Computed values

At the MACE-MPA-0+D3(BJ) (machine-learned potential) level, As$_{2}$SSe$_{2}$ [Cm, monoclinic] shows a lowest zone-center optical phonon frequency (negative if imaginary) of 33.49 cm-1.
At the DFT-PBE level, the (111) surface plane of CoCu$_{3}$ [Pm$\bar{3}$m, cubic] (4.1 Å film) shows a theoretical energy band gap of 0.00 eV.
At the DFT (r2SCAN) level, In$_{5}$AlAs$_{6}$ [P1, triclinic] shows a cell parameter a of 4.263 Å, a b lattice parameter of 8.531 Å and a length of lattice vector c of 9.543 Å.
According to DFT-PBEsol, the (110) surface plane of Ti$_{4}$CN$_{3}$ [P4/mmm, tetragonal] (6.3 Å film) has a mean nearest-neighbour distance of 2.050 Å, a slab thickness between the outermost nuclei of 4.409 Å and a shortest interatomic contact of 1.974 Å.
At the DFT-PBEsol level, a W substitutional on Sc (site 3 of 3) in ordered Sc$_{3}$In$_{0.5}$Al$_{0.5}$C [P4/mmm, tetragonal] (1 in 18) shows a cell parameter a of 4.477 Å, a length of lattice vector c of 8.840 Å, an average distance from the dopant site to its 2 nearest neighbors of 2.110 Å and a ΔV$_{atom}$/V$_{atom}$ of -2.039 %.
At the DFT-PBEsol level, a neutral C interstitial in WC-type NbN [P-6m2] (36-atom cell) shows a N(E) within ~0.4 eV of E$_{F}$ of 0.161 states/eV per atom.
At the PBEsol+D3(BJ) level, ordered AlAs$_{0.6}$Sb$_{0.4}$ [Cm, monoclinic] (remark: doubtful) shows a conduction-band effective mass of 0.34 mₑ.
Measurements on GaAlO3 (alloy, R-3c) find a band gap of 6.45 eV (film, XPS energy-loss onset). According to HSE06+D3(BJ), a neutral vacancy on the O sublattice (next to 3 Al) in GaAlO$_{3}$ [Cm, monoclinic] (30-atom cell) has a theoretical largest energy gap near the Fermi level of 2.933 eV and a theoretical occupied-unoccupied gap of 2.933 eV.
At the DFT (LDA) level, the (100) surface of TiTaSi4 [C2/m] (20.4 Å film) shows a work function of 4.44 eV.
At the HSE06@PBE level, a 2D sheet of GeSb$_{2}$Te$_{4}$ (remark: doubtful) shows an IP of 4.61 eV.
According to DFT (r2SCAN), a Na substitutional on K in KCrS$_{2}$ [R$\bar{3}$m, rhombohedral] (1 in 7) has a total spin magnetic moment of the cell of 21 μ_B and a largest atomic spin magnetic moment of 3.094 μ_B.
At the rev-vdW-DF2 level, a P substitutional on Se in ordered MoSe$_{0.5}$Te$_{1.5}$ [P3m1, trigonal] (1 in 4) shows a substitution energy E$_{sub}$ of 0.90 eV.
In experiments on Ag (Fm-3m), the mean surface energy is 1.14 J/m² (crystal-vapor). According to SCC-DFTB (tight binding), the (111) surface plane of Ag (21.1 Å film) has an E$_{surf}$ of 1.09 J/m^2.
At the DFT (LDA) level, the (110) surface plane of CoNiGeSi [P4mm, tetragonal] (4.4 Å film) shows an E$_{surf}$ of 1.38 J/m^2.
At the DFT (LDA) level, the (11$\bar{2}$0) surface plane of In$_{3}$PAs$_{2}$ [P3m1, trigonal] (4.3 Å film) (remark: doubtful: it includes the strain energy of another functional's geometry) shows an E$_{surf}$ of 0.56 J/m^2.
According to rev-vdW-DF2, the (001) surface plane of rock salt ScN [Fm$\bar{3}$m, cubic] (4.5 Å film) has an electron affinity χ of 3.14 eV.
According to DFT-PBE, a 2D sheet of ordered TiSnS$_{2}$Te$_{0.5}$Se$_{1.5}$ has a mean nearest-neighbour distance of 2.534 Å, a geometric thickness (center to center of the outermost atoms) of 3.277 Å, a cell parameter a of 7.224 Å, a b lattice parameter of 13.17 Å, a mean bond length at the Se site for 3-fold coordination of 2.690 Å and a mean bond length at the Te site for 3-fold coordination of 2.906 Å.
According to LAK, a neutral vacancy on the Sc sublattice in ScCu$_{3}$Se$_{3}$ [R$\bar{3}$, rhombohedral] (28-atom cell) has a theoretical largest energy gap near the Fermi level of 0.856 eV and a theoretical occupied-unoccupied gap of 0.000 eV.
According to WC, the (001) surface plane of WGeSi [Cmcm, orthorhombic] (11.6 Å film) has a theoretical energy band gap of 0.00 eV.
At the DFT-PBEsol level, Ta$_{3}$MoWC$_{5}$ [Imm2, orthorhombic] (remark: doubtful: the cell and its end members may not have kept one structure) shows an alloy formation enthalpy from the Immm parent compounds Ta$_{3}$Mo$_{2}$C$_{5}$ and Ta$_{3}$W$_{2}$C$_{5}$ of -1.094 meV/atom.
At the DFT-PBE level, a P substitutional on Si (site 4 of 5) in SiC [P3m1, trigonal] (20% P) shows a cell parameter a of 3.098 Å, a length of lattice vector c of 12.46 Å, an average distance from the dopant site to its 4 nearest neighbors of 1.854 Å and a ΔV$_{atom}$/V$_{atom}$ of -1.398 %.
According to DFT-PBE, the (001) surface plane of rutile GeO$_{2}$ [P4$_{2}$/mnm, tetragonal] (7.3 Å film) has an E$_{surf}$ of 2.09 J/m^2.
At the hybrid DFT (HSE06) level, a 2D sheet of H$_{2}$MgO$_{2}$ shows a theoretical energy band gap of 4.67 eV.
At the DFT-PBE level, ordered YIn$_{0.5}$Ga$_{0.5}$AlN$_{3}$ [P1, triclinic] shows a directional harmonic mean hole mass ⟨1/m$_{h}$*⟩⁻¹ of 1.563 mₑ, a Voigt–Reuss–Hill shear modulus of 58.61 GPa, an E$_{Hill}$ of 155.1 GPa, a maximum zone-centre vibrational frequency of the computational cell of 677.6 cm-1, an alloy formation enthalpy from the Cm parent compounds YGaAlN$_{3}$ and YInAlN$_{3}$ of -1.492 meV/atom and a Poisson's ratio (Hill) of 0.323.